Formula & Symmetry & Case & Method & Remark & Result & lab value \\
\hline
Mo2SSe3 & P3m1 & -3% biaxial strain in the (0001) plane & r²SCAN+D3(BJ) & - & lattice constant a 3.170 Å; lattice constant c 13.00 Å; density 6.766 g/cm³; mean distance to the nearest neighbour 2.466 Å; shortest distance from Mo to its first shell of neighbours 2.392 Å; longest distance from Mo to its first shell of neighbours 2.509 Å & - \\
Mg$_{3}$Pt$_{2}$In$_{2}$ & R-3m, No. 166 & - & DFT (PBEsol) & - & elastic constant C33 147.4 GPa; elastic constant C44 26.08 GPa; Poisson's ratio (Hill average) 0.370; longitudinal speed of sound in a polycrystal 3.896 km/s; transverse speed of sound in a polycrystal 1.770 km/s; elastic Debye temperature 222.9 K & - \\
CuAuAgIn & I-4m2, No. 119 & external pressure of 6 GPa & DFT (PBEsol) & - & lattice constant a 4.635 Å; lattice constant c 5.897 Å; density 12.67 g/cm³; mean distance to the nearest neighbour 2.747 Å; mean distance from the Cu site to its 14 nearest neighbours 2.927 Å & - \\
TiFe$_{2}$Cd & P4/mmm, No. 123 & - & DFT (r2SCAN) & doubtful: it relaxed to a cell whose proportions differ from the given one's by over 8% & bulk modulus 110 GPa & - \\
LaSc$_{3}$S$_{6}$ & Imm2, No. 44 & - & MACE-MPA-0+D3(BJ) (machine-learned potential) & without LO-TO splitting & highest zone-center phonon 378 cm⁻¹ & - \\
PdAg & P2$_{1}$/m, No. 11 & in the AuAg lattice & MACE-MPA-0 (machine-learned potential) & - & shear modulus (Hill average) 29.13 GPa; Young's modulus (Hill average) 76.85 GPa; Poisson's ratio (Hill average) 0.319; longitudinal speed of sound in a polycrystal 3.330 km/s; transverse speed of sound in a polycrystal 1.717 km/s; elastic Debye temperature 218.4 K & - \\
MgCoZn$_{4}$O$_{6}$ & P3, No. 143 & - & hybrid DFT (HSE06) & doubtful & calculated band gap 2.13 eV & - \\
Cd4MnS4Se & I-4 & spins ferromagnetic & DFT (r2SCAN) & - & formation energy -0.84 eV per atom & - \\
Tl$_{2}$PbF$_{2}$I$_{4}$ & I4/mmm, No. 139 & - & mBJ & - & electron effective mass 0.52 electron masses & - \\
C4H12CuN2O4 & P21/c & at 2 GPa & DFT (r2SCAN) & - & magnetic moment 0.04 μB per atom & - \\
Ca$_{2}$AuO$_{2}$I & R-3m, No. 166 & +0.75% (10-10) biaxial strain & DFT (r2SCAN) & - & volume 21.8 Å³ per atom & - \\
MnCo$_{2}$B$_{4}$ & Immm, No. 71 & ++−− spin pattern & HISS & - & largest spin moment on one atom 2.920 μB & - \\
SbS & C2/m & - & HSE06+D3(BJ) & - & density of states within about 0.2 eV of the Fermi level 0.055 states/eV per atom & - \\
TaNbPd & P4/nmm, No. 129 & - & DFT (LDA) & doubtful: it includes the strain energy of another functional's geometry & formation energy -0.25 eV per atom & - \\
B2Cl3I3 & P-6 & - & PET-OMAD-S+D3(BJ) (machine-learned potential) & - & elastic constant C44 1.35 GPa; Poisson's ratio (Hill average) 0.291 & - \\
Pt$_{2}$Sn$_{3}$ & R-3c, No. 167 & - & DFT (PBEsol) & - & volume 22.6 Å³ per atom & Pt2Sn3 (P63/mmc): volume 21.08 Å³/atom (diffraction) \\
HgInPSe & R3m, No. 160 & - & hybrid DFT (HSE06) & - & calculated band gap 0.62 eV & - \\
CoNiAlSi$_{2}$ & P2$_{1}$/m, No. 11 & - & hybrid DFT (HSE06) & - & density of states within about 0.4 eV of the Fermi level 0.170 states/eV per atom & - \\
Pt$_{2}$Ge & P6$_{3}$/mmc, No. 194 & - & DFT (PBEsol) & - & density of states within about 0.2 eV of the Fermi level 0.528 states/eV per atom & - \\
In$_{3}$P$_{2}$As & I-4m2, No. 119 & - & DFT (r2SCAN) & - & volume 26.6 Å³ per atom & - \\
PtSi & Pmmn, No. 59 & - & hybrid DFT (HSE06) & - & calculated band gap 0.00 eV & PtSi (B31, Pnma): band gap 0 eV (a metal, no gap) \\
Ti$_{3}$Ta$_{2}$N$_{4}$ & C2/m, No. 12 & external pressure of 4 GPa & DFT (r2SCAN) & - & density of states within about 0.2 eV of the Fermi level 0.381 states/eV per atom; shear modulus (Hill average) 147.1 GPa; Young's modulus (Hill average) 379.5 GPa; Poisson's ratio (Hill average) 0.290; longitudinal speed of sound in a polycrystal 7.152 km/s; transverse speed of sound in a polycrystal 3.890 km/s & - \\
Al$_{3}$GaBP$_{5}$ & Cm, No. 8 & uniaxial strain ε = -1% along [001] & DFT (r2SCAN) & - & electron effective mass 0.35 electron masses & - \\
Mo2IrNiSi2 & F-43m & at 8 GPa & PET-OMat-S (machine-learned potential) & - & volume 15.1 Å³ per atom & - \\